DFT results

rock-salt BaTe
functional: r2SCAN+rVV10
average volume per atom: 43.2 A^3/atom
observed: volume 42.62 Å³/atom (diffraction)

ZnYCsTe3 in Cmcm
functional: r2SCAN+rVV10
average volume per atom: 35.6 A^3/atom
observed: volume 35.46 Å³/atom (153 K, diffraction)

Zr3Sc5N8 in R-3m
functional: r2SCAN
average volume per atom: 11.6 A^3/atom

ZrTaN2 in P4/mmm
functional: r2SCAN
average volume per atom: 11.3 A^3/atom